PdZn (Pmmn, no. 59) by PBEsol -> volume 14.0 Å³/atom [expt.: PdZn (P4/mmm): volume = 14.06 Å³/atom (diffraction)]
AgCd₂AlSe₄ (P1, no. 1), P1 site ordering, fraction of unlike pairs = 54% by r²SCAN -> volume 26.8 Å³/atom